Computed values

Sc2SnB2 (space group P-6m2)
functional: r²SCAN
V/N: 15 Å^3/atom

LiZn2AlTe4 (space group I-4)
functional: r²SCAN
V/N: 29 Å^3/atom

dipotassium ditelluride (KTe) (space group P6_3/mmc)
functional: r²SCAN
V/N: 42 Å^3/atom
lab value: KTe (P-62m): volume = 43.66 Å³/atom (diffraction)

Na2Pd3AgIn2 (space group P-4m2)
functional: r²SCAN
V/N: 18 Å^3/atom

Be2AlF7 (space group R-3)
functional: r2SCAN+rVV10
V/N: 12 Å^3/atom

Lu2ZrS (space group R-3m)
functional: r²SCAN
V/N: 24 Å^3/atom

SrGa2Br5Cl (space group P2_12_12_1)
functional: r2SCAN+rVV10
V/N: 29 Å^3/atom

LiPdCu4 (space group Pmma)
functional: r²SCAN
V/N: 12 Å^3/atom

Th3Be2Si3H (space group P-62m)
functional: r²SCAN
V/N: 19 Å^3/atom

Li2ZrS3 (space group C2/c)
functional: r²SCAN
V/N: 18 Å^3/atom

Pb3As2 (space group R-3m)
functional: r²SCAN
V/N: 29 Å^3/atom

KIr2Ge2 (space group I4/mmm)
functional: r²SCAN
V/N: 20 Å^3/atom

BaZnSbF (space group P4/nmm)
functional: HSE06
V/N: 24 Å^3/atom
lab value: volume = 24.08 Å³/atom (293 K, diffraction)

TiBeB (space group P-6m2)
functional: r²SCAN
V/N: 10 Å^3/atom

ScIrC (space group P213)
functional: r²SCAN
V/N: 14 Å^3/atom

NaLi2H3 (space group Cmc2_1)
functional: r²SCAN
V/N: 12 Å^3/atom

Y4C2SeI2 (space group P-3m1)
functional: r2SCAN+rVV10
V/N: 24 Å^3/atom

tin(II) bromide (SnBr2) (space group Pnma)
functional: optB86b-vdW
V/N: 31 Å^3/atom

Mo2TcB2 (space group P4/mbm)
functional: r²SCAN
V/N: 11 Å^3/atom

ScGeH (space group Cmcm)
functional: r²SCAN
V/N: 13 Å^3/atom

TiGe2O6 (space group P42/mnm)
functional: r²SCAN
V/N: 10 Å^3/atom

NaSn (space group Cmcm)
functional: r²SCAN
V/N: 28 Å^3/atom
lab value: NaSn (I41/acd): volume = 29.85 Å³/atom (295 K, diffraction)

LaAuPb (space group F-43m)
functional: r²SCAN
V/N: 29 Å^3/atom

NiAs-type titanium monoselenide
functional: r2SCAN+rVV10
V/N: 18 Å^3/atom
lab value: volume = 17.06 Å³/atom (diffraction)

YCo4B (space group P6/mmm)
functional: PBE
V/N: 12 Å^3/atom
lab value: volume = 12.54 Å³/atom (diffraction)

Y2MgCdPb2 (space group Immm)
functional: r²SCAN
V/N: 26 Å^3/atom

LiNi3O4 (space group I4/mmm)
functional: r2SCAN+U
V/N: 9 Å^3/atom

Li2BaCdSb2 (space group P3m1)
functional: r²SCAN
V/N: 27 Å^3/atom

AcCuSnSe3 (space group Cmcm)
functional: r2SCAN+rVV10
V/N: 25 Å^3/atom

Pb2ZrTiO6 (space group R3)
functional: HSE06
V/N: 19 Å^3/atom

Zr2Be2GeSi (space group P-6m2)
functional: r2SCAN+rVV10
V/N: 15 Å^3/atom

Sm3NbO7 (space group C222_1)
functional: r²SCAN
V/N: 14 Å^3/atom